Formula & Space group & Case & Theory & Remark & Result & experiment \\
\hline
cubic perovskite PbSnO$_3$ & Pm-3m & - & DFT-r2SCAN & - & electron effective mass 0.27 m₀ & - \\
CdHg$_4$S$_5$ & R3m & -0.8% biaxial strain in the (0001) plane & Stillinger-Weber (force field) & - & total energy per atom referenced to zero strain 1.199 meV per atom; average in-plane stress (σ$_{xx}$ + σ$_{yy}$)/2 (tensile > 0) -0.962 GPa & - \\
wurtzite CdS & P63mc & -1% uniaxial strain along [11-20] & HSE06@PBE & - & calculated E$_g$^dir 2.097 eV & unstrained CdS (P63mc): band gap 2.42 eV \\
Pb$_4$Se$_3$Te & P4mm & - & r2SCAN+rVV10 & - & electron effective mass 0.17 m₀ & - \\
BaCaZr$_2$O$_6$ & Pm & - & MACE-MPA-0 (machine-learned potential) & - & V/N 15.2 Å^3/atom & - \\
CrCo$_3$Tl$_2$Se$_4$ & P-4m2 & - & rev-vdW-DF2 & doubtful & a-axis lattice constant 3.854 Å; lattice parameter c 13.62 Å; mass per unit volume 7.825 g/cm3; average distance from each atom to its closest neighbor 2.548 Å & - \\
TaMnFe$_4$ & P-6m2 & - & DFT-PBE & - & ΔE$_f$ -0.09 eV atom⁻¹ & - \\
CsCl & Pm-3m & -4.5% biaxial strain in the (110) plane & DFT (LDA) & - & V/N 29.5 Å^3/atom & unstrained CsCl (Pm-3m): volume 35.04 Å³/atom (diffraction) \\